First-principles data

crystal & space group & case & theory & result & measured \\
\hline
S2 Tl1 Y1 & #166 & (0001) surface & HSE06, with the vacuum from r2SCAN+rVV10 & ionization energy of the lowest-energy surface (HSE06) 4.15 eV; E$_{vac}$ − E$_{C}$ (HSE06) 2.10 eV & - \\
Cl12 Hg3 Na2 Pb1 & #12 & - & HSE06+D3 & formation energy -1.07 eV/atom & - \\
P1 Pt6 Sn2 & #189 & - & r²SCAN & magnetic moment 0.00 Bohr magnetons per atom & - \\
Cl2 O2 Sr2 Zn1 & #139 & - & r²SCAN & calculated density 4.51 g cm⁻³; E$_{compound}$ − E$_{competing}$ phases 11 meV/atom; atomisation energy per atom 4.47 eV/atom & - \\
sample of ZnTe grown at 1000 °C (anion share 1) with 10^18.8 P and 10^17.5 S dopant atoms per cubic centimeter & - & - & r2SCAN & decimal logarithm of the hole number density per cubic centimetre 19.51; acceptor ionisation energy 0.0447 eV; base-10 logarithm of the compensating charge per cubic centimeter 14.79; dopant supersaturation -0.156 eV & - \\
M'-YTaO4 & P2/c & - & r²SCAN & calculated lowest direct bandgap 4.97 eV & YTaO4 (C2/c): optical gap 5.0 eV (single crystal, absorption edge from Tauc plots of polarized transmittance) \\
Ag1 K1 O1 & #139 & neutral Ag vacancy ($\mathrm{V_{Ag}}$) & r²SCAN & vacancy-induced Δμ$_{tot}$ 1 μ_B & - \\
TDMATi precursor at 250 °C & - & - & B3LYP-D3(BJ) energies with OrbMol vibrations in transition-state theory and a hole-coating simulation & log₁₀ θ (slower surface) -3.50 & - \\
La1 Pd1 Sb1 & #186 & - & r²SCAN & calculated density 7.97 g cm⁻³; E$_{compound}$ − E$_{competing}$ phases -95 meV/atom; atomisation energy per atom 4.79 eV/atom; N(E$_{F}$) 0.13 per eV per atom & - \\
La1 Rh1 & #194 & - & PBEsol & calculated density 8.41 g cm⁻³; N(E$_{F}$) 0.32 per eV per atom & - \\
Al4AsSb3 on GaIn3As4 at +0% strain, cation first & - & - & PBEsol & absolute value of the barrier strain 0.944 % & - \\
Be3 K2 S4 & #72 & P atom occupying a S lattice site ($\mathrm{P_{S}}$) & the study of a defect (r2SCAN, against HSE06's band edges) & mid-gap defect formation energy in the most favourable chemical-potential limit 1.03 eV & - \\
As2 Cu2 Zr1 & #63 & - & r²SCAN & formation energy -0.55 eV/atom & - \\
I2 La2 Te1 & #166 & - & vdW-DF-cx & calculated density 5.82 g cm⁻³; E$_{compound}$ − E$_{competing}$ phases 11 meV/atom; N(E$_{F}$) 0.54 per eV per atom & - \\
rocksalt lanthanum monosulphide & #225 & - & r²SCAN & Wulff-shape surface energy Σγ_hkl A$_{hkl}$/ΣA_hkl 0.64 J m⁻²; proportion of the equilibrium particle surface occupied by the dominant facet type 100 %; flatness of the equilibrium crystal shape 1; particle elongation (Gibbs–Wulff construction) 1; formation energy of a 5 nm nanoparticle -2.284 eV/atom & - \\
radium telluride (RaTe) & #225 & - & r2SCAN+rVV10 & formation energy -1.99 eV/atom & - \\